First-principles data

Al4N2AsSb in Pmm2, -2% biaxial strain in the (100) plane; PET-OMAD-S (machine-learned potential) (remark: doubtful: it relaxed to a cell whose proportions differ from the given one's by over 8%); atomic volume: 16.3 Å³ per atom
Hf3ZrPd4Ge4 in Cm; PBEsol; atomic volume: 17.1 Å³ per atom
TiVMo2N2 in Amm2; HISS; atomic volume: 11.4 Å³ per atom
hafnium silicon telluride in P4/nmm; rVV10; atomic volume: 23.1 Å³ per atom [expt.: volume = 21.84 Å³/atom (diffraction)]
Al2SSe2 in Cc; PBEsol; atomic volume: 23.6 Å³ per atom
Nb2Co2GaP in I-42d; HSE06; atomic volume: 14.4 Å³ per atom
NaVS2 in R3m, +1% uniaxial strain along [11-20]; SevenNet-0 (machine-learned potential) (remark: not the ground state); atomic volume: 18.4 Å³ per atom [expt.: unstrained NaVS2 (R3m): volume = 16.98 Å³/atom (diffraction)]
Mg2Be2ZnTe5 in R3m, at 0.5 GPa; MACE-MPA-0 (machine-learned potential); atomic volume: 22.5 Å³ per atom
TaIrCoZn in F-43m; PBEsol; atomic volume: 13.8 Å³ per atom
Sn4Ge2S3Te3 in P2/m; PBEsol; atomic volume: 26.0 Å³ per atom
Nb3VO8 in Pmmm, -1.6% uniaxial strain along [100]; r2SCAN; atomic volume: 11.5 Å³ per atom
UTcC2 in Pnma; PET-OMat-S (machine-learned potential); atomic volume: 12.2 Å³ per atom
Mg4ZrAg5 in P4/mmm, +0.5% biaxial strain in the (110) plane; SevenNet-0 (machine-learned potential); atomic volume: 19.0 Å³ per atom
Na2UF6 in P321; HISS; atomic volume: 12.8 Å³ per atom [expt.: Na2UF6 (P3): volume = 13.01 Å³/atom (diffraction)]
SiSeS in Pccm; r2SCAN+D3(BJ); atomic volume: 26.0 Å³ per atom
Y3Sc3Al2N8 in R3m; HISS+SOC; atomic volume: 11.6 Å³ per atom
manganese aluminum boride MAB phase in Cmmm; HSE06; atomic volume: 8.8 Å³ per atom [expt.: volume = 9.35 Å³/atom (diffraction)]
Al7InP8 in P-3m1; PBEsol; atomic volume: 16.5 Å³ per atom
tetragonal barium tungstate, -1.2% uniaxial strain along [001]; PBEsol; atomic volume: 16.5 Å³ per atom
CuSn2Sb3 in Cc, at 4 GPa; r2SCAN; atomic volume: 29.6 Å³ per atom
CBr2Se4 in Pna21, at 1 GPa; rVV10; atomic volume: 25.6 Å³ per atom [expt.: CBr2Se4 (Pna21) at ambient pressure: volume = 26.82 Å³/atom (diffraction)]
HfZrTi6Mn4 in I4/mmm, at 5 GPa; PBEsol; atomic volume: 14.4 Å³ per atom
MgSnP2O8 in C2/m, -1% biaxial strain in the (010) plane; MACE-MPA-0 (machine-learned potential); atomic volume: 11.8 Å³ per atom
Nb8Fe in Fmmm, at 2 GPa; MEAM (force field); atomic volume: 17.0 Å³ per atom